Within r²SCANh, YAl2GaN4 (Pmm2) is found to have a calculated smallest direct gap of 3.615 eV.
Ga3BN3P (P3m1) was studied in TM (remark: doubtful: the cell isn't fully relaxed), where its calculated smallest direct gap equals 0.430 eV.
monoclinic ScLiBr₄ (#10) was studied in HISS+SOC, where its calculated smallest direct gap equals 4.108 eV.
Within HSE06+D3(BJ), monoclinic GaAlSe₂ (#8) (on the lattice of AlGaTe2) is found to have a calculated smallest direct gap of 1.815 eV.
Within SCAN, hexagonal BaFI (#187) is found to have a calculated smallest direct gap of 4.140 eV.
Within HISS+SOC, monoclinic Pb₆S₂SeTe₃ (#12) is found to have a calculated smallest direct gap of 0.403 eV.
Within HSE, hexagonal KAs₄O₆Cl (#191) is found to have a calculated smallest direct gap of 4.774 eV.
Within evGW0@r²SCAN, ScGa2AlN4 (Amm2) (+0.75% uniaxial strain along [100]) is found to have a calculated smallest direct gap of 4.202 eV.
tetragonal Hg₂GeTe₄ (#82) (+2.25% shear strain between [001] and [100]) was studied in HSE, where its calculated smallest direct gap equals 0.819 eV, its energy relative to the unstrained cell equals 0.951 meV/atom and its shear stress equals 0.406 GPa. Experiment gives unstrained Hg2GeTe4 (I-4) a band gap of 0.4 eV (polycrystal, Goldsmid-Sharp estimate from the measured Seebeck maximum).
monoclinic LiHSe (#9) (-1.6% uniaxial strain along [001]) was studied in HSE, where its calculated smallest direct gap equals 3.803 eV, its energy relative to the unstrained cell equals 0.368 meV/atom and its uniaxial stress, positive in tension equals -0.405 GPa.
trigonal GaIn₆YN₈ (#156) was studied in HISS, where its calculated smallest direct gap equals 1.737 eV.
tetragonal Mg₂SSe (#122) (-1% biaxial strain in the (001) plane) was studied in GGA-PBEsol, where its calculated smallest direct gap equals 2.895 eV.